germanium phosphide (C2/m, #12), two-dimensional (2D) nanosheet, number of layers: 2 | HSE06@PBE | calculated lowest direct bandgap: 1.472 eV [lab value: bulk GeP (C2/m): band gap = 0.9 eV]
B2 AlPd, (110) face, 4.3 Å slab | PET-OMat-S (machine-learned potential) | surface energy: 1.1 J m-2
Ti2Ag (I4/mmm, #139), (001) face, 6.0 Å slab | PBE | electronic DOS in a window of about ±0.2 eV centered on the Fermi energy: 2.358 states/eV per atom
molybdenum diselenide (P21/m, #11), two-dimensional (2D) nanosheet, layer count 1 | MACE-MPA-0+D3(BJ) (machine-learned potential) | formation energy: -0.5 eV/atom
rock-salt zinc(II) oxide | PBE+D3(BJ) | atomic volume: 10 Å^3/atom [lab value: ZnO (P63mc): volume = 11.80 Å³/atom (diffraction)]
V2Mo8Ge3Si3 (C2) | PET-OMat-S (machine-learned potential) | VRH shear modulus G: 106.7 GPa | polycrystalline Young's modulus (Hill): 274.9 GPa | Poisson's ratio (Voigt–Reuss–Hill average): 0.288 | longitudinal sound speed in the polycrystalline material: 6.536 km s⁻¹ | polycrystalline transverse sound velocity: 3.565 km s⁻¹ | Debye characteristic temperature from elastic data: 485.6 K
HfTa2Ge6 (C222, #21) | SevenNet-l3i5 (machine-learned potential) | bulk modulus B: 131 GPa
4H-SnS2 (P63mc), sheet, 5 layers | r2SCAN+rVV10 | calculated electronic band gap: 1.5 eV [lab value: bulk SnS2 (4-layer polytype, P63mc): band gap = 2.22 eV (optical absorption)]